First-principles data

Compound  Symmetry  Theory  Volume [Å³/atom]  measured
perovskite CaTcO3  -  HSE06  11.5  volume = 11.53 Å³/atom (4 K, diffraction)
hexagonal Sc2Mn3Os  P63/mmc, hexagonal  r2SCAN  16.2  -
orthorhombic RbBi2F7  Cmmm, orthorhombic  r2SCAN  19.1  -
hexagonal Pd6Sn2Sb  P-62m, hexagonal  r2SCAN  17.2  -
hexagonal silica  P61, hexagonal  PBE  17.2  SiO2 (P3221): volume = 12.54 Å³/atom (diffraction)
tetragonal KCrF4  P4/mmm, tetragonal  r2SCAN+U  15.3  -
CaB2C6  Amm2  r2SCAN  11.4  -
BaPd4Ag  Cmmm  r2SCAN  19.9  -
trigonal zirconium nitride fluoride  P-3m1, trigonal  r2SCAN+rVV10  14.5  -
tetragonal LaGdO2Cl2  P4mm, tetragonal  r2SCAN  18.6  -
Si2O3ClF  P3  optB86b-vdW  19.0  -
monoclinic V2NF  P21/c, monoclinic  r2SCAN  10.4  -